Simulation summary

* Ag₂ScAlTe₄ (space group I4̄): r2SCAN+rVV10 formation energy -0.56 eV per atom
* Ba₃OsO₆ (space group P1̄): r2SCAN barium 5p occupation number per atom 5.8, EF-referenced center of mass of the occupied Ba 5p partial DOS -12.19 eV, osmium 5d occupation number per atom 5.0, EF-referenced center of mass of the occupied Os 5d partial DOS -5.17 eV, oxygen 2p occupation number per atom 5.1, EF-referenced center of mass of the occupied O 2p partial DOS -3.19 eV
* C₁₀H₄AgN₂S₈ (space group Pnnm): HSE06 theoretical band gap 0.00 eV
* RbAcMo2O8 (space group P4/nnc): r2SCAN O quadrupolar coupling constant CQ (absolute value) 1.41 MHz, highest zero-field quadrupole resonance frequency of the O nuclei 0.385 MHz
* Y₆Ru₂In (space group Immm), 99Ru Mössbauer resonance: r2SCAN ⟨δ⟩ relative to Ru metal 0.17 mm/s
* Tl₂SnVBr₆ (space group P2₁/c): r2SCAN+U+rVV10 cell volume per atom 30.9 Å³/atom
* Y₂CuZn₃Al₄ (space group P4̄m2): r2SCAN NN Zn–Al separation 2.43 Å, NN Cu–Al separation 2.46 Å, NN Y–Zn separation 3.15 Å
* Mn₃IrTe₈ (space group R3̄m): r2SCAN+rVV10 cell volume per atom 26.7 Å³/atom
* Y₂Ni₄Sn₃ (space group Cmce): r2SCAN product of resistivity and electron mean free path along the least favourable axis 22.6 ×10⁻¹⁶ Ω m²
* Ac₂Pa₂O₇ (space group Fd3̄m): r2SCAN shifted to the HSE06 gap zero-frequency electronic refractive index 2.83, electronic dielectric constant 8.01, index of refraction at 589 nm 1.61, E_onset (direct absorption, α = 1/μm) 1.14 eV, theoretical absorption onset energy minus bandgap 0.10 eV, E_onset (direct absorption, α = 10/μm) 1.27 eV
* YAgO₂ (space group P6₃/mmc): r2SCAN ΔE(VB1–VB2) 0.00 eV
* RbNiFeF₆ (space group P312): r2SCAN+U shifted to the HSE06 gap zero-frequency electronic refractive index 1.45, electronic dielectric constant 2.11, index of refraction at 589 nm 1.47, optical birefringence (λ → ∞) 0.023, birefringence (λ = 589 nm) 0.026, Abbe no. 49
* KCu₂VBr₈ (space group P1̄): r2SCAN+rVV10 potassium 3p occupation number per atom 6.0, occupied K 3p band centre relative to the VBM -13.05 eV, copper 3d occupation number per atom 9.6, occupied Cu 3d band centre relative to the VBM -1.65 eV, vanadium 3d occupation number per atom 3.5, occupied V 3d band centre relative to the VBM -2.60 eV
* CsB₇O₁₀(OH)₂ (space group C2/c): r2SCAN cell volume per atom 11.8 Å³/atom; vs experiment: volume = 11.70 Å³/atom (296 K, diffraction)
* BaLaRu₂Ge₂ (space group P4mm), 99Ru Mössbauer resonance: r2SCAN isomer shift at Ru nuclei with respect to a metallic Ru absorber -0.41 mm/s, signed quadrupole coupling constant (QCC) of Ru 0.47 mm/s, electric field gradient Vzz at Ru 6.01 ×10²¹ V/m², electric field gradient asymmetry η at the ruthenium nucleus 0.30
* Y₂IrZn (space group P2₁/m): r2SCAN unscreened Drude ħω_p 3.45 eV, minimum unscreened plasma energy over polarizations 2.60 eV, plasmonic quality factor −ε1/ε2 at 633 nm 0.23, solar absorptance at zero transmittance 41 %, daylight transmission at 10 nm thickness 34 %, interband ε2 averaged over 800–2500 nm 39
* MnPaSbO₆ (space group P3̄1c): r2SCAN+U shifted to the HSE06 gap E_onset (direct absorption, α = 1/μm) 4.15 eV, theoretical absorption onset energy minus bandgap 0.18 eV, E_onset (direct absorption, α = 10/μm) 4.76 eV, direct optical absorption coefficient α at λ = 589 nm 0.00 per μm, ideal solar cell efficiency for a 0.5 μm thick absorber with direct absorption only 0.0 %
* BaMg₃₀FeO₃₂ (space group P4/mmm): r2SCAN+U opposite-spin valence band edge below the VBM 0.01 eV, width of the fully spin-polarized energy window above the CBM 0.05 eV
* Mo₄O₁₁ (space group P1): r2SCAN+U NN Mo–O separation 1.74 Å
* AsF₅ (space group P6₃/mmc): r2SCAN+rVV10 NN As–F separation 1.68 Å
* CaCu₂S₂ (space group Pnma): r2SCAN ΔE(VB1–VB2) 0.04 eV
* Cs2AcF6 (space group P-62m): r2SCAN Fermi-level DOS including spin-orbit effects 0.92 per eV per atom
* Ca₂Au₉Sn (space group R3̄m): r2SCAN product of resistivity and electron mean free path along the least favourable axis 24.2 ×10⁻¹⁶ Ω m²
* C₁₁H₁₀N₂O₂ (space group P2₁): r2SCAN+rVV10 electron mass parallel to the b-axis 2.8 m0, electron effective mass in a direction tilted 11 degrees from the c axis 9.1 m0